Simulation summary

In experiments on SnCsI3 (Pnma), the volume is 43.59 Å³/atom (300 K, diffraction). cubic SnCsI3 in Pm-3m was studied in PET-MAD-S 1.6 (machine-learned potential), where its volume per atom equals 48.2 Å³ per atom.
Within PBEsol+D3, silver replacing cadmium in zinc-blende CdO (1 in every 16 substituted) (remark: doubtful) is found to have a total spin magnetic moment of the cell of 0.352 μB and a max. atomic spin moment ms of 0.107 μB.
a (100)-oriented TiSiO4 surface in Cmmm (film 15.7 angstroms in thickness) was studied in DFT (LDA), where its ionization energy equals 7.83 eV.
Within DFT (LDA), tin replacing antimony (site 1 of 2) in a sheet of GeSb2S2Te2 (25% Sn doping) is found to have a geometric thickness (center to center of the outermost atoms) of 10.30 Å, an average distance from the dopant site to its 3 nearest neighbors of 2.687 Å and an areal strain based on area per atom of -1.881 %.
When Co (Fm-3m) is measured, the mean surface energy is 1.95 J/m² (solid at melting point). The (111) surface of Co in Fm-3m (4.0 Å film) was studied in SevenNet-l3i5 (machine-learned potential), where its surface energy per unit area equals 2.24 J m⁻².
Experimentally, BN (hexagonal, P63/mmc) has a band gap of 5.9 eV (monolayer, 298 K, approximate value). A sheet of BN in Fmm2 (4 layers) was studied in HSE06@PBE, where its computed band gap equals 4.99 eV.
a (100)-oriented t-HfO2 surface (film 8.9 angstroms in thickness) was studied in optB88-vdW, where its ionization energy equals 5.52 eV.
Within DFT (r2SCAN), a neutral Sn vacancy in ZrTiSn2S8 in C2/m (24-atom cell) is found to have a computed largest spacing between adjacent energy levels near the Fermi level of 0.686 eV and a computed E_LUMO − E_HOMO of 0.686 eV.
Within DFT-PBE, a (100)-oriented In2Hg surface in I4/mmm (film 6.8 angstroms in thickness) is found to have an electron work function of 3.83 eV.
Within DFT (r2SCAN), NbAg3S4 in P-43m is found to have a volume per atom of 27.6 Å³ per atom.
Within HSEsol, a (010)-cut slab of AuSe (t ≈ 8 Å, outermost Au atoms replaced with Cu) is found to have a computed band gap of 0.00 eV.
In experiments on Sb2Se2Te (R3m), the volume is 28.79 Å³/atom (diffraction). Within rev-vdW-DF2, Sb2Se2Te in R3m is found to have a volume per atom of 28.8 Å³ per atom.